DFT results

We ran r2SCAN on Ti4MoN5 (space group I4/mmm) and found that its density is 6.181 g/cm³, its mean distance to the nearest neighbour is 2.112 Å, its lattice constant a is 3.004 Å, its lattice constant c is 21.28 Å and its mean distance from the Mo site to its 6 nearest neighbours is 2.142 Å.
When RuGe3O8 (space group Immm) (at the lattice parameters of RuIr3O8) is calculated with r2SCAN, the largest spin moment on one atom is 1.506 μB.
We ran rSCAN on MgPd3Cu2 (space group P-3m1) (+4.5% biaxial strain in the (10-10) plane) (remark: doubtful: the k-mesh, or the interpolation on it, may be too coarse) and found that its density of states within about 0.2 eV of the Fermi level is 0.224 states/eV per atom.
We ran HSE06 on Ag2SiS3 (space group Cc) and found that its volume is 21.5 Å³ per atom.
When KNaPH (space group P3m1) is calculated with AM05, the energy of formation is -0.35 eV per atom.
We ran r2SCAN on Cd2SnSiAs4 (space group C2) and found that its calculated band gap is 0.51 eV.
When Bi3CuO6 (space group P2/m) is calculated with PBEsol (remark: doubtful), the mean electron mass is 1.11 electron masses.
We ran LDA (VWN) on Zr4Ni5Au3Sn4 (space group P-43m) and found that its calculated band gap is 0.00 eV.
When Pb2Cd2SnSe5 (space group R3m) is calculated with PBEsol, the lattice constant a is 4.177 Å, the lattice constant c is 101.3 Å, the density is 7.505 g/cm³ and the mean distance to the nearest neighbour is 2.907 Å.
We ran PBEsol on Cu3P2 (space group P42/nmc) and found that its energy of formation is 0.01 eV per atom.
When C6H2B2Cl2S4 (space group P-1) (at 2 GPa) is calculated with r2SCAN+D3(BJ), the volume is 15.0 Å³ per atom.
When Sn3Br2I4 (space group P-3m1) (under 4 GPa) is calculated with r2SCAN0, the calculated smallest direct gap is 2.613 eV.
When CuV3Ti2 (space group R-3m) is calculated with SevenNet-0 (machine-learned potential), the lowest optical phonon at the zone centre (negative if imaginary) is 104.8 cm⁻¹.
We ran PBEsol on SnGaIrCa (space group Cmc21) (remark: without LO-TO splitting) and found that its top optical phonon is 218 cm⁻¹.
We ran PBEsol on KH2PO3Te (space group Cm) and found that its shear modulus (Hill average) is 13.37 GPa, its Young's modulus (Hill average) is 32.69 GPa, its Poisson's ratio (Hill average) is 0.223, its longitudinal speed of sound in a polycrystal is 3.443 km/s and its transverse speed of sound in a polycrystal is 2.056 km/s.
We ran PBEsol on ordered PbS0.25Te0.75 (space group P4/mmm) (remark: doubtful: the gap is so narrow that the bands may be crossed or inverted) and found that its calculated band gap is 0.09 eV.
When ordered Ti1.5Hf1.5C2 (space group P3m1) is calculated with HSE06, the density of states within about 0.2 eV of the Fermi level is 0.236 states/eV per atom.
We ran r2SCAN on CdGa3 (space group Cmmm) (remark: doubtful: it relaxed to a cell whose proportions differ from the given one's by over 8%) and found that its density of states within about 0.2 eV of the Fermi level is 0.343 states/eV per atom and its mean Fermi velocity is 12.06 10⁵ m/s.
When Zn2Cd3MgS6 (space group Cm) is calculated with PBEsol, the hole mass (harmonic mean over directions) is 0.447 m_e.
When ordered Cs0.5Rb1.5PF5 (space group Pmm2) is calculated with r2SCAN, the shear modulus (Hill average) is 7.93 GPa, the Young's modulus (Hill average) is 20.97 GPa, the Poisson's ratio (Hill average) is 0.322, the longitudinal speed of sound in a polycrystal is 2.974 km/s and the transverse speed of sound in a polycrystal is 1.523 km/s.
We ran PET-MAD-S 1.6 (machine-learned potential) on B4NP2As (space group P3m1) (under 10 GPa) and found that its volume is 10.3 Å³ per atom.
When CrTe5 (space group Cmmm) is calculated with SevenNet-0 (machine-learned potential), the volume is 30.8 Å³ per atom.
When WMo2Ge2 (space group P4/mbm) is calculated with PET-OMat-S (machine-learned potential), the lowest optical phonon at the zone centre (negative if imaginary) is -78.93 cm⁻¹.
We ran LDA on SiC (space group P3m1) and found that its energy relative to the P63mc structure is 1.02 meV/atom.
When Mo2TiS8 (space group P-3m1) is calculated with rev-vdW-DF2, the volume is 23.3 Å³ per atom.
When Mo (molybdenum) is calculated with PBEsol+SOC, the volume is 15.4 Å³ per atom. As measured, it has a volume of 15.59 Å³/atom (diffraction).
We ran WC on Ru3MoTi4 (space group P4/mmm) and found that its density of states within about 0.2 eV of the Fermi level is 0.623 states/eV per atom.
When Pt8Hf (space group I4/mmm) is calculated with PBEsol, the density of states within about 0.2 eV of the Fermi level is 0.906 states/eV per atom.
When BiK2RbCs3As (space group P3m1) is calculated with sX-LDA (remark: doubtful: the gap is so narrow that the bands may be crossed or inverted), the calculated smallest direct gap is 0.243 eV.
We ran r2SCAN on ordered Ba2.5Sr0.5LaIn4 (space group I4/mmm) (biaxially strained by +2% in the (100) plane, cell otherwise fixed) and found that its density of states within about 0.4 eV of the Fermi level is 0.647 states/eV per atom, its energy relative to the unstrained cell is 6.659 meV/atom and its mean in-plane stress, positive in tension is 1.415 GPa.
We ran PET-OMat-S+D3(BJ) (machine-learned potential) on ordered Ba0.5Sr0.25Ca0.25S (space group P-1) and found that its energy of formation is -2.21 eV per atom.
When ordered Cs2PbCl2I0.5Br1.5 (space group Amm2) is calculated with vdW-DF-C09, the mean electron mass is 0.33 electron masses.